Calculated properties

Ti$_3$Cu intermetallic (Pm$\bar{3}$m), +0.5% (110) biaxial strain; SevenNet-0 (machine-learned potential); volume: 15.7 Å³ per atom; vs lab value: unstrained Ti3Cu (P4/mmm): volume = 15.53 Å³/atom (diffraction)
MgTlSbBr$_6$ (P312), at 2 gigapascals; DFT-r2SCAN; volume: 31.8 Å³ per atom
As2 Cu1 K4 Rb1 (R-3m); DFT-r2SCAN; electron effective mass: 0.23 electron masses
Ag7Zr6F31 (R-3), -0.5% uniaxial strain along [11-20]; evGW0@r2SCAN; computed smallest direct gap: 6.298 eV
Hf$_{15}$Co intermetallic (Cmmm); SevenNet-0 (machine-learned potential) (remark: without LO-TO splitting); highest zone-center phonon: 153 cm⁻¹
Al$_3$PAs$_2$ (I$\bar{4}$m2); PET-OMat-S (machine-learned potential); elastic constant C44: 53.37 GPa; Poisson's ratio (Hill average): 0.258; Vickers hardness (empirical estimate): 6.283 GPa; longitudinal speed of sound in a polycrystal: 6.307 km/s; transverse speed of sound in a polycrystal: 3.604 km/s; elastic Debye temperature: 421.6 K
NiCu$_5$ intermetallic (Cmmm), at 2.5 gigapascals; DFT-PBEsol; density of states within about 0.2 eV of the Fermi level: 0.381 states/eV per atom
NbTa3Co7Cu (P3m1); PBEsol+DMFT; largest lasting moment of a d shell in the paramagnet: 0.346 μB; largest instantaneous moment of a d shell: 1.754 μB; mass enhancement of the quasiparticles: 1.378
ScZr4In (Cmmm); DFT-PBEsol; elastic Debye temperature: 264.5 K
NdPd2Sn2 (I4/mmm, No. 139), -3% [100] uniaxial strain; HSEsol (remark: doubtful); density of states within about 0.2 eV of the Fermi level: 0.456 states/eV per atom; spin polarisation near the Fermi level: -4.91 %
ordered Mg0.5Cd0.5Cl (C2/m, monoclinic); HISS (remark: doubtful: it includes the strain energy of another functional's geometry); energy relative to the R-3m structure: 1.45 meV/atom
Hf2ZrPd4Ge2Si2 (Immm); PET-OMat-S (machine-learned potential); formation energy: -0.82 eV per atom
RhRu$_7$ intermetallic (Fm$\bar{3}$m); revTPSS; computed band gap: 0.00 eV
Ru$_3$CuAl$_6$ intermetallic (P3m1); DFT-r2SCAN; density of states within about 0.2 eV of the Fermi level: 0.450 states/eV per atom
Ru$_3$Zr$_3$Ge$_2$Si (P$\bar{6}$2m); DFT-HSE06; volume: 16.0 Å³ per atom
B2 MnNi, -2% strain applied along the [001] axis; v2-sregTM; magnetic moment: 2.22 μB per atom